DFT results

We ran hybrid DFT (HSE06) on the (110) surface of CrCo2Ge (space group Fm-3m) (6.0 Å film) and found that its magnetic moment is 1.33 μB/atom.
We ran DFT-PBEsol on the (110) facet of MnPd4 (space group I4/m, no. 87) (8.6 Å thick layer) (remark: not the ground state) and found that its magnetic moment is 0.91 μB/atom.
When the (11-20) facet of Fe5Si (space group P-3m1, no. 164) (3.9 Å thick layer) is calculated with DFT (r2SCAN), the magnetic moment is 2.23 μB/atom.
We ran r2SCAN+rVV10 on the (101) facet of ReCr2O6 (space group P42/mnm, no. 136) (8.0 Å thick layer) and found that its magnetic moment is 0.78 μB/atom.
We ran DFT (r2SCAN) on Co8Pt (space group I4/mmm) and found that its magnetic moment is 1.72 μB/atom.
We ran hybrid DFT (HSE06) on HNiOCl (space group P63mc) and found that its magnetic moment is 0.50 μB/atom.
When HfVO4 (space group P2/c) is calculated with r2SCAN+D3(BJ)-ATM, the magnetic moment is 0.17 μB/atom.
When CoPt2Ni (space group Pmm2, no. 25) is calculated with HSEsol (remark: doubtful: the cells may be in different spin or electronic states, so their differences needn't come from the stated change), the magnetic moment is 0.96 μB/atom.
When Pt2NiZn (space group I4/mmm, no. 139) is calculated with AM05, the magnetic moment is 0.24 μB/atom.
We ran DFT (r2SCAN) on hexagonal terbium(III) oxide and found that its magnetic moment is 2.40 μB/atom.
We ran HISS on the (100) facet of BaCuCoF6 (space group C2, no. 5) (11.2 Å thick layer) and found that its magnetic moment is 0.44 μB/atom.
When Pd2Ni (space group I4/mmm, no. 139) is calculated with HSEsol, the magnetic moment is 0.59 μB/atom.
We ran DFT (r2SCAN) on the (100) surface of MnNi3 (space group I4/mmm) (7.0 Å film) (remark: not the ground state) and found that its magnetic moment is 1.49 μB/atom.
When Co3Ni (space group Pmmn, no. 59) is calculated with DFT (r2SCAN), the magnetic moment is 1.48 μB/atom.
When Pt5PdCo6 (space group Immm, no. 71) is calculated with DFT (r2SCAN), the magnetic moment is 1.22 μB/atom.
When a (11-20) surface slab of BaRhTeO6 (thickness t ≈ 8 Å (ordered-cell indices), S substitution at the outermost O sites) is calculated with HISS, the magnetic moment is 0.04 μB/atom.
We ran BEEF-vdW on a (101) surface slab of ZrTiAg (approximately 10 Å thick, with Li on the outermost Ag sites) and found that its magnetic moment is 0.15 μB/atom.
We ran WC on TiNiO3 (space group R3c) (remark: not the ground state) and found that its magnetic moment is 0.40 μB/atom. Measurements on TiNiO3 (R-3) find a saturation moment per atom of 0.446 μB (in a saturating field, 1.5 K, pulsed-field magnetisation).
When the (100) surface of RhAg2F8 (space group C2/m) (9.6 Å film) is calculated with DFT (r2SCAN) (remark: doubtful: the cells may be in different spin or electronic states, so their differences needn't come from the stated change), the magnetic moment is 0.22 μB/atom.
We ran DFT-PBEsol on the (100) facet of CeTiGe (space group P4/nmm, no. 129) (10.0 Å thick layer) and found that its magnetic moment is 0.22 μB/atom.
When the (10-10) facet of Co5Ni (space group P-62m, no. 189) (3.7 Å thick layer) is calculated with DFT-PBEsol, the magnetic moment is 1.66 μB/atom.
When the (110) facet of Pd5Ni (space group P4/mmm, no. 123) (5.8 Å thick layer) is calculated with DFT (LDA), the magnetic moment is 0.32 μB/atom.
When the (110) surface of Zr2MnCu (space group P4/mmm) (4.5 Å film) is calculated with DFT (r2SCAN) (remark: doubtful), the magnetic moment is 0.26 μB/atom.
We ran hybrid DFT (HSE06) on the (100) surface of Zr2TiGa2 (space group P4/mbm) (10.5 Å film) and found that its magnetic moment is 0.49 μB/atom.
When a (100) surface slab of CaZnGa3 (approximately 8 Å thick, with Eu on the outermost Ca sites) is calculated with DFT (r2SCAN), the magnetic moment is 0.73 μB/atom.
We ran DFT (r2SCAN) on the (100) facet of MnPt7Si2 (space group I4/mmm, no. 139) (5.9 Å thick layer) (remark: not the ground state) and found that its magnetic moment is 0.48 μB/atom.
We ran DFT-PBEsol on BaSrCo3O5 (space group Imm2, no. 44) and found that its magnetic moment is 0.69 μB/atom.
When Mn3B2 (space group P4/mbm, no. 127) is calculated with HISS, the magnetic moment is 1.84 μB/atom.
When a (100) surface slab of PdNi4 (thickness ≈ 7 Å, indexed as {211} in the underlying cubic cell, Fe substituted for the outermost Ni) is calculated with DFT-PBEsol, the magnetic moment is 1.03 μB/atom.
When the (010) facet of Na2CrF4 (space group P21/c, no. 14) (4.7 Å thick layer) is calculated with hybrid DFT (HSE06), the magnetic moment is 0.57 μB/atom.
When the (001) surface of CoPt2 (space group Cmcm) (7.6 Å film) is calculated with DFT-PBEsol, the magnetic moment is 0.90 μB/atom.
We ran DFT-PBEsol on the (11-20) facet of IrCo2NiGa4 (space group R-3m, no. 166) (6.2 Å thick layer) and found that its magnetic moment is 0.02 μB/atom.